Calculated properties

formula, space group, functional, remark, calculated band gap Eg [eV], experiment
Sr3Zr2Ti(BO3)6, "P-1, #2", r2SCAN, -, 3.73, -
PbY3Mn4Te20, "Pmm2, #25", r2SCAN+rVV10, -, 0.00, -
Mg2SnSe4, "Pnma, #62", r2SCAN+rVV10, -, 1.86, -
Ba3LaAlSiO8, Pc, r2SCAN, -, 5.00, -
SrV4O9, "P4/n, #85", r2SCAN+U, -, 2.34, -
B3O2F5, P21/c, GW (G₀W₀@r2SCAN), -, 13.38, -
BCT-zinc(II) oxide, -, HSE06, -, 2.53, ZnO (phase not stated): band gap = 3.37 eV (intrinsic ZnO)
Sr4Be2Al6O3(BO3)8, "R32, #155", HSE06, -, 6.26, -
Gd3InO6, "R-3, #148", HSE06, -, 4.97, -
GeSe2, I41/a, HSE06+D3, -, 2.45, GeSe2 (amorphous): optical gap = 2.2 eV (optical absorption)
CsTiBO4, P63mc, r2SCAN, -, 4.37, -
RbHf6(CN2)2F21, "C2/m, #12", r2SCANh, -, 4.83, -
RbErMgBr6, "P312, #149", DD-r2SCANH, 4f levels left out, 7.45, -
PbZn2Pt2O8, "Pnnm, #58", HSE06, -, 1.73, -
fluorite-type lead difluoride, -, DD-r2SCANH with spin-orbit coupling, -, 6.91, band gap = 5.0 eV (cubic)
IrGaGe, "P4mm, #99", PBEsol, -, 0.00, -
Ba2NiTiO5, P4/mmm, HSE06, -, 3.19, -
Mg2Ti3O8, "P-1, #2", PBE0, -, 5.74, -
CdGaSbS, "Pmn21, #31", r2SCAN, -, 0.64, -
LiHgPS4, "I-4, #82", DD-r2SCANH with spin-orbit coupling, -, 3.54, -
MgAl3NOF12, "Cm, #8", HSE06+D3, -, 4.48, -
SrPb4Te5, Immm, HSE06, -, 1.57, -
CdZn2Te3, "Cc, #9", r2SCAN, -, 1.52, -
La2NdGa3Al2O12, I41/acd, r2SCAN, 4f levels left out, 3.97, -
ZrWRe2N6, "Amm2, #38", HSE06, -, 0.41, -
Rb3Ag2GaSeS3, "P21/c, #14", HSE06, -, 2.90, -
wurtzite indium(III) arsenide, "P63mc, #186", r2SCAN+rVV10, -, 0.18, "InAs (wurtzite, P63mc): band gap = 0.44 eV (nanostructure, 300 K, polarized photocurrent spectroscopy)"
RbErHgCl6, P312, HSE06, 4f levels left out, 4.14, -
NbNOF6, P-1, r2SCAN+rVV10, -, 3.51, -
SiAs12O20, "I-4, #82", HSE06, -, 4.89, -
Ag3Pb2Ge3As6, "I-43m, #217", HSE06, -, 0.81, -
CrRu3B8, "Pmm2, #25", PBEsol, -, 0.00, -